DFT results

NbW2O8 (Amm2) was studied in r²SCAN (remark: doubtful: it includes the strain energy of another functional's geometry), where its enthalpy of mixing ΔH_mix from the Cmmm end members W3O8 and Nb3O8 equals -91.24 meV/atom.
A neutral W-on-Se antisite (next to 3 Mo) in WMoSe4 (P-6m2) (24-atom cell, from the pure elements) was studied in PET-OMat-S (machine-learned potential) (remark: doubtful: it includes the strain energy of another functional's geometry), where its formation enthalpy equals 5.4 eV.
A (11-20) slab of TlBiTe2 (about 11 Å thick, with lutetium in place of the outermost bismuth) was studied in PBEsol, where its electron affinity χ equals 4.0 eV.
ScInSi2O7 (C2) was studied in PBE, where its theoretical bandgap equals 3.7 eV.
Within HSE06, a two-dimensional crystal of rhombohedral SbI3 (R-3) (3L) is found to have an ionization potential of 6.5 eV.
Within r2SCAN+D3(BJ)-ATM, KF (Fm-3m) is found to have an atomic volume of 19 Å³ per atom. Experimentally, it has a volume of 19.11 Å³/atom (diffraction).
ordered GeSe0.75Te0.25 (Cmc21) was studied in rev-vdW-DF2, where its average electron effective mass equals 0.21 m_0.
Within PBEsol, a W substitutional on Mo (W_Mo) (next to 4 S and 2 Se) in ordered MoS1.5Se0.5 (P-1) (1/8 substitution) (remark: doubtful: it includes the strain energy of another functional's geometry) is found to have a substitution energy of 0.2 eV.
Neutral Ti on the Mo site (Ti_Mo) in TiMoC2 (R-3m) (28-atom simulation cell, with respect to the elemental phases) was studied in r²SCAN, where its formation enthalpy equals -2.1 eV.
Within revPBE, a Cd substitutional on Ga (Cd_Ga) (site 1 of 3) in Ga3Sn (Cm) (1/24 substitution) is found to have a density of states within about 0.4 eV of the Fermi energy of 0.288 states/eV per atom.
A Zn substitutional on Ga (Zn_Ga) (site 2 of 2) in Ga3AlN2P2 (Cmm2) (x_Zn = 8.33%) was studied in PBEsol, where its a-axis lattice constant equals 7.004 Å, its lattice constant b equals 6.881 Å, its unit-cell edge length c equals 5.034 Å, its average bond length at the dopant site (4 nearest neighbors) equals 2.206 Å and its per-atom volume change ΔV/V0 equals -0.385 %.
Within PBE0, a Bi substitutional on Te (Bi_Te) in CdTe (1/16 substitution) is found to have a theoretical largest gap near EF of 0.889 eV, a total spin moment per cell of 1 Bohr magnetons and a largest atomic spin magnetic moment of 0.207 Bohr magnetons. When undoped CdTe (zincblende, F-43m) is measured, the band gap is 1.4 eV.
Within PBEsol, ScInGeSiO7 (P1) is found to have an a-axis lattice constant of 4.832 Å, a lattice constant b of 5.443 Å and a unit-cell edge length c of 5.448 Å.
Within vdW-DF-C09, B1 TiC is found to have a density of states within about 0.2 eV of the Fermi energy of 0.150 states/eV per atom.
Within PBE0@PBE, the (110) surface of zinc-blende ZnS (F-43m) (15.1 Å film) is found to have a theoretical minimum vertical band gap of 4.279 eV. In the lab, bulk ZnS (β, F-43m) shows a band gap of 3.54 eV (300 K).
CoZrP2 (P4/nmm) was studied in PET-OMat-S (machine-learned potential), where its atomic volume equals 14 Å³ per atom.
Within GFN1-xTB (tight binding), ordered InP0.75Sb0.25 (P-43m) is found to have an isotropic shear modulus μ (Hill approximation) of 12.53 GPa, a Hill Young's modulus EH of 35.24 GPa, an elastic tensor component C11 of 76.99 GPa, an elastic tensor component C12 of 55.04 GPa, an elastic tensor component C44 of 13.69 GPa and a Poisson's ratio (Hill) of 0.406.
Within SevenNet-0+D3(BJ) (machine-learned potential), Ba6PbSnO2 (P4/mmm) is found to have an elastic tensor component C44 of 17.58 GPa, a highest zone-center phonon frequency of the computed cell of 284.7 1/cm, a Poisson's ratio (Hill) of 0.321, a longitudinal sound velocity vl (polycrystalline) of 3.292 km/s, a polycrystalline shear wave velocity of 1.690 km/s and an elastic Debye temperature θD of 175.8 K.
Within PBE, MoSi2-type Hf2Cu (001) (film thickness 16.8 Å) is found to have a specific surface energy of 2.6 J/m^2.
rock-salt GaN (Fm-3m) was studied in MACE-MPA-0 (machine-learned potential), where its atomic volume equals 10 Å³ per atom. In the lab, GaN (P63mc) shows a volume of 11.52 Å³/atom (diffraction).
Within WC, a neutral Mg interstitial in MgCd4ZnSe6 (Cm) (36-atom cell, from the pure elements) (remark: doubtful: it includes the strain energy of another functional's geometry) is found to have a formation enthalpy of 0.2 eV.
A Cu substitutional on Mn (Cu_Mn) in Mg3MnO4 (Pm-3m) (1/4 substitution) was studied in PBEsol, where its total spin moment per cell equals 3.999 Bohr magnetons and its largest atomic spin magnetic moment equals 4.226 Bohr magnetons.
Within HSE06, a sheet of MnNiCl4 (remark: doubtful) is found to have a theoretical largest gap near EF of 3.490 eV.
MnP-type NiSi (001) (Pnma) (film thickness 11.2 Å) was studied in WC, where its theoretical bandgap equals 0.0 eV. Experiment gives bulk NiSi (Pnma) a band gap of 0 eV (a metal, no gap).